According to SevenNet-0 (machine-learned potential), Bi2O2Te [I4/mmm, no. 139] has a cell volume per atom of 21 Å3/atom. At the r²SCAN level, CaMgCo2Si2 [P-3m1, no. 164] (at 6 GPa) shows a magnetization M of 0.2 μB per atom. According to AM05, AgPbI3 [Cmcm, no. 63] has a softest optical mode frequency at q = 0 (negative if unstable) of -27.29 cm⁻¹. At the GGA-PBEsol level, Co4Ru3Al [Cm] (on the lattice of Co4Cu3Al) shows a density of electronic states g(E) within roughly 0.2 eV on either side of the Fermi level of 1.184 states/eV per atom, a spin polarisation of the electronic states near the Fermi level of -14.46 % and a largest on-site spin moment of 1.192 Bohr magnetons. According to v2-sregTM, Ti2W3Ni [C2, no. 5] (at 8 GPa) has a density of electronic states g(E) within roughly 0.2 eV on either side of the Fermi level of 0.901 states/eV per atom. According to r²SCAN, Ta4CoNi3Si4 [Pmm2] has an E_f of -0.3 eV atom⁻¹. According to GGA-PBEsol, MnFe5CoNi [Immm, no. 71] (-3% biaxial strain in the (001) plane) has a d_max from Fe to its first coordination shell of 2.413 angstrom and an ε_zz (z normal to the (001) plane) of 4.372 %. According to HSE, SiS2 [P6322, no. 182] has a cell volume per atom of 28 Å3/atom. When SiS2 (I-42d) is measured, the volume is 21.34 Å³/atom (diffraction). According to optB88-vdW, CrV2WN4 [P-6m2, no. 187] (+3% uniaxial strain along [0001], other dimensions held) has a density of electronic states g(E) within roughly 0.2 eV on either side of the Fermi level of 0.602 states/eV per atom. According to GGA-PBEsol, Zr2Rh2GaAl [P-6m2, no. 187] has an E_f of -0.8 eV atom⁻¹. At the r²SCAN level, Hf7Ni6 [R-3m, no. 166] shows a density of 12.82 g/cm³, an avg. NN distance r_NN of 2.637 angstrom, an a of 5.108 angstrom, a unit-cell edge length c of 27.55 angstrom and an average Hf-site bond length (first coordination sphere) of 2.960 angstrom. At the SevenNet-l3i5 (machine-learned potential) level, Pb2AlNbO6 [Fm-3m] shows a softest optical mode frequency at q = 0 (negative if unstable) of -32.61 cm⁻¹. At the PET-OMat-S (machine-learned potential) level, ScSe [P63/mmc, no. 194] shows an elastic stiffness coefficient c44 of 65.31 GPa, a Poisson's ratio (Voigt–Reuss–Hill average) of 0.285, a v_L (polycrystal) of 5.282 km s⁻¹, an isotropic aggregate V_S of 2.899 km s⁻¹ and a θ_D from elastic constants of 348.4 K. At the LAK level, TiBi [P63/mmc, no. 194] (started as P63/mmc) (remark: doubtful: it includes the strain energy of another functional's geometry) shows an E_f of 0.1 eV atom⁻¹. According to HSE, Nb2SbO7F [Cmmm, no. 65] (-3% biaxial strain in the (001) plane) has an electron effective mass m* of 0.67 m0. According to PET-OMat-S (machine-learned potential), PtNi2Cu2Al5 [P4mm, no. 99] has a cell volume per atom of 13 Å3/atom. According to HSE, cubic perovskite CsMgF3 (started as I4/mcm) has an E_f of -3.3 eV atom⁻¹. According to rev-vdW-DF2, Fe13CoIr2 [P4/mmm, no. 123] has a magnetization M of 2.2 μB per atom. According to HSE, Sc2Fe17 [R-3m] has a calculated bandgap energy of 0.0 eV. At the AM05 level, hafnon (HfSiO4) (-1% uniaxial strain along [001]) shows a direction-averaged hole mass m_h (harmonic mean) of 2.194 m0, an energy relative to the unstrained structure of 1.426 meV/atom and a σ_uniaxial (tensile > 0) of -4.110 GPa. At the HSEsol level, W5Mo3 [P4/mmm, no. 123] shows an elastic stiffness coefficient c44 of 145.2 GPa, a Poisson's ratio (Voigt–Reuss–Hill average) of 0.286, a v_L (polycrystal) of 5.809 km s⁻¹, an isotropic aggregate V_S of 3.178 km s⁻¹ and a θ_D from elastic constants of 424.1 K. According to GW (G0W0 from r2SCAN), Pb3CdTe4 [R-3m, no. 166] has a calculated bandgap energy of 0.8 eV. At the r²SCAN level, NaYbO2 [R-3m, no. 166] (remark: 4f levels left out) shows a calculated bandgap energy of 5.1 eV. Measurements on it find a band gap of 4.5 eV (optical absorption). At the GGA-PBEsol level, WAu3 [Pmmn] (+0.75% uniaxial strain along [010]) shows a cell volume per atom of 17 Å3/atom.